Formula	Space group	Case	Method	Result	measured
SrPrScO4	P212121	-	HSE06	heat of formation -3.3 eV/atom	-
PmIrSi2	Cmcm	(101) surface	r2SCAN	work function φ 4.2 eV	-
tetragonal MnNiAl2	I4/mmm	-	r2SCAN	average vacancy-set energy 0.36 eV	-
cubic Ge (germanium)	Fm-3m	no spin	r2SCAN	heat of formation 0.6 eV/atom	-
(11-1)-oriented monoclinic Y5Ge2O12 surface	C2/m	-	r2SCAN	work function φ 5.9 eV	-
monoclinic ZnTiNb2O8	P2	-	r2SCAN	heat of formation -2.8 eV/atom	-
PrBi7Zr6O24	P1	(114) surface	r2SCAN	surface energy 1.0 J m-2	-
LiAu3Ga	P21/m	neutral Ga vacancy, Ga-rich	r2SCAN	formation enthalpy 1.2 eV	-
Fe5AlSi4	P212121	-	r2SCAN	modulus of elasticity in shear 113 GPa; Young's modulus 285 GPa	-
monoclinic InAl2P3	Cc	-	HSE06	computed E_g 2.3 eV	-
rhombohedral CdIn4As4Se	R3m	neutral vacant Se site (Va_Se)	r²SCAN+rVV10	net moment change per monovacancy (ΔM_vac) 0.00 μ_B	-
orthorhombic Pd3Se	Cmcm	-	r²SCAN+rVV10	bulk modulus B 124 GPa	-
MoRhP	Pnma	(111) surface	r2SCAN	work function φ 4.5 eV	-
orthorhombic Lu2Ir3Si5	Ibam	-	r2SCAN	volume per atom 16 Å³ per atom	-
Tl2HgSnSe4	I-42m	-	HSE06	computed minimum direct energy gap 1.13 eV; computed electronic band gap E_g with SOC included 0.91 eV	band gap 1.26 eV
monoclinic SiTeS	C2/m	-	r2SCAN	net magnetic moment μ 0.0 μB/atom	-
TiNiSi-type MnNiGe	-	neutral vacant Mn site (Va_Mn)	r2SCAN	net moment change per monovacancy (ΔM_vac) -2.51 μ_B	-
tetragonal Pr2NbO4(AsO4)	I-4m2	-	r2SCAN	bulk modulus B 123 GPa	-
triclinic Rb2PbO2	P-1	-	HSE06	computed minimum direct energy gap 2.70 eV; computed electronic band gap E_g with SOC included 2.69 eV	-
NaNb2O4	Pbcm	-	r2SCAN	modulus of elasticity in shear 49 GPa; Young's modulus 127 GPa	-
monoclinic SrGa2O4 (strontium gallate)	P2_1/c	-	HSE06	net magnetic moment μ 0.0 μB/atom	-
orthorhombic inverse perovskite Ca3GeO	Pnma	-	r²SCAN+rVV10	heat of formation -1.8 eV/atom	-
tetragonal MgZn3Te4	I-42m	-	HSE06	computed minimum direct energy gap 2.46 eV; computed electronic band gap E_g with SOC included 2.16 eV	MgZn3Te4 (alloy, F-43m): band gap 2.4 eV (UV-vis-NIR transmittance)
Mg4Au3In	R-3m	-	r2SCAN	density ρ 9.04 g/cc; E_hull (compound itself excluded from the hull) 40 meV atom⁻¹; cohesive energy of the solid 2.91 eV/atom; density of states at the Fermi level 0.27 per eV per atom	-